Computed values

compound; symmetry; case; measured; functional; remark; result
sodium lanthanum titanate (NaLaTi2O6); No. 123; -; -; r2SCAN meta-GGA; doubtful; hole mass (harmonic mean over directions) 1.232 m_e
Sn3HfSe6S2; -; nanosheet, biaxial in-plane strain ε = -0.75%; -; DFT (PBEsol); -; electron affinity 5.77 eV
AlGaTe3; No. 8; -; -; r2SCAN meta-GGA; -; calculated smallest direct gap 0.794 eV
tungsten disulphide (WS2); No. 194; (0001) plane strained biaxially by -1.5%; unstrained WS2 (P63/mmc): volume = 17.68 Å³/atom (diffraction); PET-MAD-S 1.6+D3(BJ) (machine-learned potential); -; volume 17.5 Å³/atom